Calculated properties

Crystal, Symmetry, Case, Method, Remark, Result, measured
Cs₃KAg₂Sb₂ (cesium potassium silver antimonide), Pm, -, DFT (PBEsol), doubtful, CBM effective mass 0.43 m₀, -
intermetallic Mn₄FeCoAl₆, Amm2, -, hybrid DFT (HSE06), doubtful, ΔEf -0.2 eV atom⁻¹, -
DyRu₂BP, Cmcm, -, MACE-MPA-0 (machine-learned potential), -, incompressibility 182 GPa, -
RbLiTeBr₄Cl₂, C2, -, vdW-DF-cx, -, CBM effective mass 1.28 m₀, -
AlSiO₃, P-31m, +1.5% isotropic strain within the (0001) plane, hybrid DFT (HSE06), -, calculated band-gap energy 6.7 eV, -
intermetallic Rh₂Pd₇, Fmmm, -, DFT (r2SCAN), doubtful, lowest Γ-point phonon frequency excluding acoustic modes (imaginary reported as negative) 114.3 cm⁻¹, -
YP5, P21/m, "+3% uniaxial strain along [100], other dimensions held", M06-2X, -, calculated smallest valence-to-conduction band gap at the same k-point 3.458 eV, -
MgCd₄Zn₃S₈ (magnesium cadmium zinc sulfide), P3m1, -, DFT (PBEsol), -, calculated smallest valence-to-conduction band gap at the same k-point 1.236 eV, -
Mo₂ZnO₄ (molybdenum zinc oxide), Fd-3m, -1.5% [110] uniaxial strain, DFT (PBEsol), -, electronic DOS in a window of about ±0.4 eV centered on the Fermi energy 0.491 states/eV per atom; strain energy per atom 0.857 meV per atom; uniaxial stress (tension positive) -1.612 GPa, -
SiSn, F-43m, +1.5% biaxial strain in the (111) plane, SCAN0, -, volume 27 Å³ per atom, -
MgIn₂S₄ (magnesium indium sulfide), I422, at a pressure of 4 GPa, DFT (PBEsol), -, calculated band-gap energy 0.6 eV, -
V₂Pt₂S₆TeSe, Cm, in the Nb₂Pt₂S₆TeSe lattice, HSEsol, -, calculated band-gap energy 0.0 eV, -
intermetallic Lu₂ZnNi₂, Immm, -1.5% [100] uniaxial strain, DFT (r2SCAN), -, volume 17 Å³ per atom, -
C₁₈H₁₀Cl₂O₂S₂, P2₁/c, -, rVV10, -, volume 11 Å³ per atom, "volume 11.04 Å³/atom (130 K, diffraction)"
lonsdaleite (C), P6₃/mmc, -, DFT (r2SCAN), -, polycrystalline shear modulus in the Voigt-Reuss-Hill approximation 554.2 GPa; Young's modulus E in the Hill approximation 1179 GPa; second-order elastic constant C11 1244 GPa; second-order elastic constant C12 94.00 GPa; second-order elastic constant C13 7.18 GPa, "C (cubic, Fd-3m): shear modulus 532.23 GPa (298 K); C (diamond, Fd-3m): Young's modulus 1200 GPa (approximate value)"
NbNiSi₃ (niobium nickel silicide), Cmmm, -0.8% [001] uniaxial strain, r2SCAN+rVV10, -, electronic DOS in a window of about ±0.2 eV centered on the Fermi energy 0.474 states/eV per atom; strain energy per atom 0.598 meV per atom; uniaxial stress (tension positive) -1.642 GPa, -
W₃Si₅C₈, P3m1, -, PET-OMAD-S (machine-learned potential), -, polycrystalline shear modulus in the Voigt-Reuss-Hill approximation 97.36 GPa; Young's modulus E in the Hill approximation 255.0 GPa; second-order elastic constant C11 365.5 GPa; second-order elastic constant C12 146.4 GPa; second-order elastic constant C13 131.0 GPa; second-order elastic constant C33 472.5 GPa, -
intermetallic CeIr₃, R-3m, -, DFT (PBEsol), -, volume 17 Å³ per atom, volume 17.65 Å³/atom (diffraction)
TiS₂ (titanium sulfide), -, "atomically thin sheet, biaxial in-plane strain ε = +1%", GFN1-xTB (tight binding), -, strain energy per atom 1.337 meV per atom; avg. in-plane σ2D (tension > 0) 0.558 N/m, -
Pb3Si4C2Ge5, R3m, -, PET-OMAD-S (machine-learned potential), -, second-order elastic constant C44 19.01 GPa; isotropic Poisson ratio (VRH) 0.368; longitudinal sound velocity vl (polycrystalline) 3.877 km s⁻¹; shear sound speed (polycrystalline) 1.773 km s⁻¹; Debye temperature from elastic constants 213.8 K, -
intermetallic V₇Rh, I4/mmm, "under biaxial strain of -3% in the (001) plane, other dimensions fixed", rMS-RPBEl, "doubtful: the average over energy may be far from the value at the Fermi level itself, and can even change the other way", electronic DOS in a window of about ±0.2 eV centered on the Fermi energy 0.816 states/eV per atom, -
NbMo₃SSe₇, Pm, -, r2SCAN+D3(BJ), -, volume 20 Å³ per atom, -
CaRuPb₂O₆ (calcium ruthenium lead oxide), R-3, -, r2SCAN+rVV10, -, calculated band-gap energy 0.0 eV, -
intermetallic ZrCo₅, Cmmm, -, EAM (force field), -, volume 13 Å³ per atom, -
CuAuInAlTe4, I-4, "+1.6% biaxial strain in the (110) plane, other dimensions held", DFT (PBEsol), -, strain energy per atom 5.590 meV per atom; mean in-plane stress (negative in compression) 1.837 GPa, -
Ca4AsSe2Cl, I4/mmm, -, DFT (r2SCAN), -, volume 26 Å³ per atom, -
Sc3RuCo2Ga3, P-62m, -, MS-B86bl, doubtful, maximum site-projected spin moment 0.708 μ_B, -
Fe9Al8In4, P1, "+2.25% biaxial strain in the (100) plane, other dimensions held", DFT (r2SCAN), -, magnetic moment per atom 1.0 μB per atom, -
Zn₂SnGeN₄, Pmn2₁, +1.5% isotropic strain within the (010) plane, DFT (r2SCAN), -, directionally averaged hole effective mass (harmonic mean) 0.356 m₀; strain energy per atom 5.432 meV per atom; mean in-plane stress (negative in compression) 4.801 GPa, -
Ca₂ZrPbO₆ (calcium zirconium lead oxide), P2₁/c, -, SevenNet-0 (machine-learned potential), -, volume 14 Å³ per atom, -
Ag₂Te₃ (silver telluride), Fdd2, shear strain of +5.4% between the [001] and [100] directions, hybrid DFT (HSE06), -, calculated smallest valence-to-conduction band gap at the same k-point 0.895 eV, -
La₂CrCo₃P₄ (lanthanum chromium cobalt phosphide), P-4m2, -, optB88-vdW, doubtful, electronic DOS in a window of about ±0.2 eV centered on the Fermi energy 0.470 states/eV per atom, -